Simulation summary

formula, space group, case, method, remark, calculated min. direct gap [eV], measured
tetragonal gallium aluminum arsenide GaAl₂As₃, I4̄m2, +1% biaxial strain in the (001) plane, DFT-PBEsol, -, 0.918, -
6H-silicon carbide, -, +1.5% biaxial strain in the (0001) plane, WC, -, 3.037, "unstrained SiC (3C, F-43m): smallest direct gap 6.0 eV (298 K)"
monoclinic Ge₃SSeTe, Cm, +2.4% uniaxial strain along [001], HSE06@PBE, -, 0.318, -
Mg2CdZnO4, C2/m, +2% biaxial strain in the (100) plane, HSE06+D3(BJ)-ATM, -, 2.861, -
w-BN, P63mc, at 8 GPa, GW (G₀W₀@PBE), -, 10.29, "BN (hexagonal (h-BN), P63/mmc): smallest direct gap 6.4 eV (film, 300 K, photocurrent spectroscopy)"
rhombohedral GaB₂N₃, R32, -, HSE06@PBE, -, 2.040, -
molybdenum ditelluride (MoTe₂), -, 2D sheet, revPBE+SOC, -, 0.895, -
RuFe3C4, R3, +3.38% shear strain between [11-20] and [1-100], DFT-r2SCAN, -, 0.525, -
α-quartz GeO2, P3221, -, DFT (LDA), -, 3.467, "band gap 6.6 eV (hexagonal, quartz type)"
hexagonal bismuth tellurochloride (BiTeCl), P6₃mc, +2% biaxial strain in the (0001) plane, GW (G₀W₀@LDA), -, 1.532, "unstrained BiTeCl (polar hexagonal layered, P63mc): band gap 0.7 eV (optical spectroscopy)"
monoclinic potassium sodium chloride K₄NaCl₅, C2/m, -, HSE06@PBE, -, 6.285, -
α-quartz silica, P3₂21, at 3 GPa, GW (G₀W₀@PBE), -, 9.467, "SiO2 (P42/mnm) at ambient pressure: optical gap 8.75 eV (single crystal, 290 K, optical absorption threshold)"
monoclinic Al₄PAsSb₂, Cm, +2% biaxial strain in the (100) plane, HSE06@PBE, -, 0.939, -
InSb3Te6, -, sheet, DFT-PBEsol, -, 0.717, -
rhombohedral silver lanthanum oxide AgLaO₂, R3̄m, -, HSE06@PBE, -, 4.472, -
orthorhombic Ge₃Si₅, Pmm2, +1.5% biaxial strain in the (001) plane, DFT-HSE06, "doubtful: the step to a band edge, which was taken from another method's bands, may not hold here", 0.983, -
AlB5N5P, Amm2, -, HSE06@PBE, -, 2.123, -
orthorhombic hafnium zirconium oxide HfZr₃O₈, Pmm2, -0.8% biaxial strain in the (100) plane, optB88-vdW, -, 4.217, -
Al₂SeS, -, 2D sheet, DFT-HSE06, -, 3.517, -
monoclinic Al₂B₃N₃P₂, Cm, at 5 GPa, WC, -, 1.462, -
B4 magnesium oxide, -, +2% biaxial strain in the (10-10) plane, GW (G₀W₀@PBE), -, 5.458, unstrained MgO (Fm-3m): band gap 7.8 eV (direct)
rhombohedral Zn₇S₄Se₃, R3m, R3m order with 29% unlike pairs, PBE0, -, 3.243, -
orthorhombic CSi₃O₈, Fmm2, -, HSE06@PBE, -, 7.101, -
monoclinic lanthanum tantalate (LaTaO₄), P2/c, +6.75% shear strain between [001] and [010], AM05, -, 4.024, -